Calculations on the (100) surface of rutile-type ZrO2 (P42/mnm) (12.3 Å film) with PW91 (remark: doubtful: it includes the strain energy of another functional's geometry) yield an E_surf of 1.1 J/m². In the lab, ZrO2 (amorphous) shows a mean surface energy of 0.7 J/m² (surface enthalpy, derived from experimental data). With DFT-r2SCAN, we obtain for the (110) surface of Heusler NbRu₂Al (thickness t = 8.7 Å) a work function Φ of 4.5 eV. With r2SCAN+rVV10, we obtain for neutral V_S (site 5 of 5) in Sn₄S₅Se₃ (P1) (relative to the pure elements, supercell of 24 atoms) (remark: doubtful: it includes the strain energy of another functional's geometry) a formation energy E_f of 2.0 eV. Calculations on LaPtSi₃ (Fmm2) with DFT-PBE yield a V/N of 19 Å³/atom. Calculations on trigonal tellurium (P3₁21) with DFT-HSE06 yield a calculated band-gap energy of 0.6 eV. Experimentally, Te (P3121) has a band gap of 0.33 eV. Calculations on neutral V_Sb (next to 1 Cd and 3 Sn) in CdSnSb₂ (R3m) (relative to the pure elements, supercell of 28 atoms) with PET-MAD-S 1.6 (machine-learned potential) yield a formation energy E_f of 1.6 eV. With PET-MAD-S 1.6 (machine-learned potential), we obtain for SnGe7Si4 (P3m1) a heat of formation of 0.1 eV atom⁻¹. Calculations on the (100) surface of θ-Al2O3 (C2/m) (11.5 Å film) with DFT-PBEsol yield a valence band maximum below the vacuum level of 7.0 eV. With PBE+D3(BJ), we obtain for a sheet of Hf3ZrS8 (P2/m) (1 layer) a heat of formation of -1.6 eV atom⁻¹. With MACE-MPA-0 (machine-learned potential), we obtain for As_S (next to 3 Ta) in MoTaS₂Se₂ (P3m1) (1 of 8 replaced) (remark: doubtful: it includes the strain energy of another functional's geometry) an energy of substitution of 1.5 eV. With DFT-PBE, we obtain for W₂GeSi₃ (Amm2) a heat of formation of -0.2 eV atom⁻¹. With DFT-PBE, we obtain for neutral V_Se (site 3 of 5) in Hf₃SSe₅ (P3m1) (calculated in a cell of 63 atoms) (remark: doubtful: the moment doesn't fit the electron count, so bands are partly filled on this k-mesh) a calculated largest gap near E_F of 0.338 eV and a calculated electronic gap between occupied and empty levels of 0.000 eV. Calculations on a (110)-oriented film of nickel monoaluminide (thickness ≈ 8 Å, Mn substituted for the outermost Al) with DFT-PBEsol yield an average distance from each atom to its closest neighbor of 2.420 angstrom, a z_max − z_min of the atomic positions of 6.208 angstrom and a substituent–host nearest-neighbor distance in the film of 2.488 angstrom. With DFT-PBEsol, we obtain for Si_N in w-boron nitride (-0.75% (0001) epitaxial strain, dopant fraction 1/18) a unit-cell parameter a of 2.523 angstrom, a unit cell dimension c of 4.317 angstrom, an average distance from the impurity site to the 4 nearest atoms of 1.819 angstrom and an atomic volume change ΔΩ/Ω_0 of 2.563 %. Calculations on FeCo (Pm3̄m) with DFT-PBE (remark: doubtful) yield a density of states within about 0.4 eV of the Fermi energy of 0.784 states/eV per atom and a spin polarization ratio near the Fermi energy of -60.13 %. Calculations on the (112̄0) surface of CuPt-ordered GaInAs₂ (thickness t = 8.3 Å) with DFT-HSE06 yield a valence band maximum below the vacuum level of 5.3 eV. With PET-OMAD-S (machine-learned potential), we obtain for neutral V_Se (site 3 of 4) in WMoSe₂S₂ (P3m1) (relative to the pure elements, supercell of 36 atoms) (remark: doubtful: it includes the strain energy of another functional's geometry) a formation energy E_f of 2.9 eV. Calculations on alpha-titanium nitride iodide with DFT (LDA) yield a calculated electronic gap between occupied and empty levels of 0.027 eV. With DFT-PBE, we obtain for the (112̄0) surface of MgZnSe₂ (R3m) (thickness t = 8.3 Å) a valence band maximum below the vacuum level of 6.0 eV. With DFT-PBEsol, we obtain for the (100) surface of Ta₂CN (Imm2) (thickness t = 4.5 Å) a density of states within about 0.2 eV of the Fermi energy of 0.723 states/eV per atom. With MACE-MPA-0 (machine-learned potential), we obtain for AgCuAl (I4mm) a heat of formation of -0.1 eV atom⁻¹. With DFT-PBE, we obtain for Ti₂GaAl (Pmmm) a V/N of 16 Å³/atom. Calculations on an isolated sheet of CrIBr₂ with SevenNet-l3i5 (machine-learned potential) yield a heat of formation of -0.8 eV atom⁻¹. With DFT (LDA), we obtain for the (100) surface of CoMnAs2 (Pmn21) (3.4 Å film) (remark: doubtful: it includes the strain energy of another functional's geometry) an E_surf of 1.2 J/m². Calculations on the (010) surface of Ga2Al3 (Immm) (6.2 Å film) with DFT-PBEsol yield a work function Φ of 4.5 eV. Calculations on the (100) surface of CoPtGeSi (Pmn2₁) (thickness t = 7.0 Å) with DFT-PBEsol yield a work function Φ of 4.8 eV. With DFT-PBEsol, we obtain for Al2AsP (P-4m2) a calculated band-gap energy of 1.1 eV. With DFT-PBE, we obtain for the (110) surface of AgSe (F4̄3m) (thickness t = 12.4 Å) a work function Φ of 5.8 eV. Calculations on Cd₄SnSiO₈ (P2/m) with PBEsol+D3 (remark: doubtful: it includes the strain energy of another functional's geometry) yield a Cd₂SnO₄–Cd₂SiO₄ mixing energy (Pbam endmembers as reference) of 23.42 meV per atom. With PET-OMat-S (machine-learned potential), we obtain for In₃AlGaP₅ (Cm) a V/N of 24 Å³/atom. With DFT-PBEsol, we obtain for neutral V_N (next to 3 Hf and 3 Ti) in Ti₂HfCN₂ (P3m1) (relative to the pure elements, supercell of 24 atoms) a formation energy E_f of 3.2 eV. With DFT-PBE, we obtain for the (010) surface of AsSbSTe2 (C2/m) (4.0 Å film) an E_surf of 0.1 J/m².